First-principles data

Q: What does SevenNet-0 (machine-learned potential) give for a neutral vacancy on the scandium sublattice (V_{Sc}) in scandium monoselenide (ScSe) in P6₃/mmc (32-atom cell, Sc-rich)?
A: The formation energy is 0.64 eV.

Task: estimate the AM05 result for HgAgSI in Pmma.
Answer: volume 28.9 Å³/atom
Experimentally, it has a volume of 29.06 Å³/atom (diffraction).

Q: What does PET-OMAD-S (machine-learned potential) give for D0a Cu₃Ti?
A: The volume is 12.4 Å³/atom.

Q: What does r2SCAN meta-GGA give for the (100) surface of RhPt5 in Cmmm (7.8 Å film)?
A: The mean distance to the nearest neighbour is 2.713 Å, the distance between the film's outermost nuclei is 5.743 Å and the shortest distance between two atoms is 2.698 Å.

Q: What does PET-OMAD-S+D3(BJ) (machine-learned potential) give for magnesium selenide (MgSe) in Cm?
A: The volume is 25.3 Å³/atom.

Task: estimate the r²SCAN+D3(BJ) result for Ga₂InTeSSe in Cm.
Answer: density 4.947 g/cm³, mean distance to the nearest neighbour 2.469 Å, lattice constant a 17.16 Å, lattice constant b 3.904 Å, lattice constant c 10.32 Å and β of the conventional cell 106.9 °

Q: What does r²SCAN+SOC give for Zr substituting for Y in CrB-type YSi in Cmcm (1 in 16) (remark: doubtful: it includes the strain energy of another functional's geometry)?
A: The substitution energy is 0.26 eV.

Task: estimate the r2SCAN meta-GGA result for Hf substituting for Zr in ZrGaAl2 in P4/mmm (1 in 8).
Answer: density of states within about 0.4 eV of the Fermi level 0.416 states/eV per atom

Q: What does DFT (PBEsol) give for a neutral vacancy on the antimony sublattice (V_{Sb}) in ordered GaAs₀.₆Sb₀.₄ in Cm (30-atom cell, from the pure elements) (remark: doubtful)?
A: The formation energy is 2.57 eV.

Q: What does HSEsol give for the (110) surface of Mg4Cu5Zn in P4/mmm (4.4 Å film)?
A: The theoretical band gap is 0.00 eV.

Q: What does DFT (PBEsol) give for OsRuTe₄ in P2/m?
A: The electron effective mass is 0.67 m_e.

Q: What does HSE06 hybrid DFT give for substitutional lanthanum on the scandium site (La_{Sc}) in Ni₃IrSc₂ in R3̄m (1 in 8)?
A: The density of states within about 0.4 eV of the Fermi level is 0.573 states/eV per atom.

Q: What does DFT-LDA give for the (101) facet of Y₂Ba₃O₆ in I4/mmm (4.3 Å film) (remark: doubtful: it includes the strain energy of another functional's geometry)?
A: The surface energy is 0.84 J/m2.

Q: What does r2SCAN meta-GGA give for substitutional lead on the niobium site (Pb_{Nb}) (12-fold site) in Nb₃B₂ in P4/mbm (4.17% Pb)?
A: The density of states within about 0.4 eV of the Fermi level is 0.294 states/eV per atom.

Q: What does SCAN+rVV10 give for Hf4PtS10 in C2/m (remark: doubtful: it includes the strain energy of another functional's geometry)?
A: The formation energy is -1.55 eV/atom.

Task: estimate the BEEF-vdW result for Na2ReI6 in P-31m (remark: not the ground state).
Answer: largest spin moment on one atom 2.274 μB

Q: What does r2SCAN meta-GGA give for CuTaGe in Pnma?
A: The density of states within about 0.4 eV of the Fermi level is 0.214 states/eV per atom.

Q: What does HSE06 hybrid DFT give for F substituting for O (6-fold site) in Ba4CeMn3O12 in R-3m (1 in 36) (remark: not the ground state)?
A: The theoretical widest gap near the Fermi level is 1.623 eV, the theoretical gap between filled and empty levels is 1.081 eV, the net spin moment of the cell is 26 μB and the largest spin moment on one atom is 2.592 μB.

Q: What does SevenNet-0 (machine-learned potential) give for CaHOF in Pmn2₁?
A: The formation energy is -2.67 eV/atom.

Q: What does DFT-LDA give for IrPTe in P2₁3 (remark: doubtful: it includes the strain energy of another functional's geometry)?
A: The formation energy is -0.57 eV/atom.

Q: What does rMS-RPBEl give for the (100) facet of Co₂CeGe₂ in I4/mmm (4.0 Å film)?
A: The ionization potential is 4.07 eV.

Q: What does r²SCAN+rVV10 give for the (010) facet of TaZrC₂ in Pmmn (9.1 Å film)?
A: The density of states within about 0.2 eV of the Fermi level is 0.191 states/eV per atom.

Task: estimate the DFT (PBEsol) result for HfFeGe in P4/nmm.
Answer: volume 15.3 Å³/atom

Q: What does optB86b-vdW give for substitutional platinum on the calcium site (Pt_{Ca}) in ilmenite-type calcium tin oxide (1 in 6)?
A: The net spin moment of the cell is 2 μB and the largest spin moment on one atom is 1.302 μB.

Q: What does r2SCAN meta-GGA give for Zn substituting for Al in Ga3AlPSb3 in Pmm2 (1 in 4)?
A: The lattice constant a is 4.226 Å, the lattice constant b is 4.182 Å, the lattice constant c is 11.98 Å, the mean distance from the doped site to its 4 nearest neighbours is 2.539 Å and the change in volume per atom is -0.454 %.

Q: What does TASK give for HgCdMg₃SeTe₄ in P1?
A: The electron effective mass is 0.30 m_e.

Q: What does r2SCAN meta-GGA give for substitutional rhodium on the aluminum site (Rh_{Al}) in Al₂Ta₃C in P4₁32 (1 in 8)?
A: The substitution energy is -1.08 eV.

Task: estimate the vdW-DF-cx result for a sheet of InRhBr6 in C2 (2 layers).
Answer: cleavage energy 0.24 J/m2

Task: estimate the r2SCAN meta-GGA result for Pb substituting for Bi in AmBi in R-3m (1 in 14).
Answer: density of states within about 0.4 eV of the Fermi level 1.825 states/eV per atom, net spin moment of the cell 0.000 μB and largest spin moment on one atom 6.591 μB

Task: estimate the r²SCAN-L result for substitutional gold on the ruthenium site (Au_{Ru}) in Ga₄Ir₂RuSr in R3̄m (1 in 4) (remark: doubtful: it includes the strain energy of another functional's geometry).
Answer: substitution energy 0.98 eV

Q: What does r2SCAN meta-GGA give for Pb substituting for Sn in Mg2SnGeN4 in Pmn21 (1 in 4)?
A: The substitution energy is 1.85 eV.

Q: What does HSEsol give for a sheet of titanium dichloride (TiCl₂) in C2/m (1 layer)?
A: The ionization potential is 5.23 eV.